With r²SCAN, we obtain for TiBeRbS₃ [Cmcm, #63] a site moments (Ti) of 0.80 μB. Calculations on Mg₂Y₃La [P4/mmm, #123] with r²SCAN yield a site moments (La) of 0.07 μB. Calculations on UFr₂Cl₆ [P3̄m1, #164] with r2SCAN+U yield a site moments (U) of 1.88 μB. With r2SCAN+rVV10, we obtain for C₈H₁₀CuN₄O₆ [P1̄, #2] a site moments (Cu) of 0.69 μB. With r2SCAN+rVV10, we obtain for Pu₂SrCs₃Br₉ [P3̄m1, #164] a site moments (Pu) of 5.49 μB. Calculations on Ce₃Br₇Cl [P3m1, #156] with r2SCAN+rVV10 yield a site moments (Ce) of 1.28 μB. With r2SCAN+U, we obtain for CrAlGeO₆ [P4₂nm, #102] a site moments (Cr) of 1.25 μB. Calculations on ZnNiTiO₉P₂ [Pnma, #62] with r2SCAN+U yield a site moments (Ni) of 1.71 μB. Calculations on Zr3Fe3NiGe2 [P-62m] with r²SCAN yield a site moments (Zr) of -0.26 μB, a site moments (Fe) of 2.83 μB and a site moments (Ni) of 0.62 μB. Calculations on Y3WO7 [Cmcm] with r2SCAN+U yield a site moments (W) of 0.45 μB. Calculations on UZn₂CsCl₈ [R3̄, #148] with r2SCAN+U yield a site moments (U) of 2.73 μB. With r2SCAN+rVV10, we obtain for Bi₅ZnSr₈ [I4̄, #82] a site moments (Zn) of 0.24 μB. With r2SCAN+U, we obtain for IrMn₂Ra₃O₉ [R3̄m, #166] a site moments (Mn) of 3.27 μB and a site moments (Ir) of -0.92 μB. Calculations on Rh₂Ni₆W [C2/m, #12] with r²SCAN yield a site moments (W) of -0.12 μB and a site moments (Rh) of 0.22 μB. Calculations on C₂₀H₃₄N₂NiO₄P₂S₄ [P1̄, #2] with r2SCAN+rVV10 yield a site moments (N) of 0.03 μB and a site moments (Ni) of 1.48 μB. Calculations on VY₂O₅ [P2₁2₁2₁, #19] with r2SCAN+U yield a site moments (V) of 0.76 μB. Calculations on LiYbO2 [I41/amd] with r²SCAN yield a site moments (Yb) of 0.94 μB and a site moments (O) of 0.03 μB. In the lab, it shows an ordered moment of 1.26 μB (tetragonal, stretched diamond Yb lattice, for Yb, 0.27 K, neutron powder diffraction). With r2SCAN+U+rVV10, we obtain for V₃SeI₇ [P1, #1] a site moments (Se) of -0.11 μB. With r²SCAN, we obtain for AlYLaGe [Amm2, #38] a site moments (La) of 0.10 μB and a site moments (Y) of 0.12 μB. Calculations on C30H24Cl2CuN4O2 [P-1] with r2SCAN+rVV10 yield a site moments (Cu) of 0.58 μB and a site moments (Cl) of 0.09 μB. With r2SCAN+U, we obtain for CeRb₆Cl₈ [Fm3̄m, #225] a site moments (Ce) of 1.53 μB. Calculations on IrNiMg₂O₆ [P2₁/c, #14] with r2SCAN+U yield a site moments (Ni) of -1.54 μB and a site moments (Ir) of 1.06 μB. Calculations on Y₂La₂Si₂O [I4/mmm, #139] with r²SCAN yield a site moments (La) of 0.19 μB and a site moments (Y) of 0.03 μB. Calculations on IrMn₂V [Fm3̄m, #225] with r²SCAN yield a site moments (V) of -2.24 μB, a site moments (Mn) of 3.34 μB and a site moments (Ir) of 0.30 μB.